{"compound": "monoclinic Li2BiAsO6", "space_group": "C2, No. 5", "method": "DFT (r2SCAN)", "average nearest-neighbor distance around Li (CN = 4) [Å]": 2.007}
{"compound": "tetragonal Zr3GeO8", "space_group": "I-42m, No. 121", "method": "DFT (PBEsol)", "mean atomic volume [Å³ per atom]": 11, "measured": "volume = 10.91 Å³/atom (diffraction)"}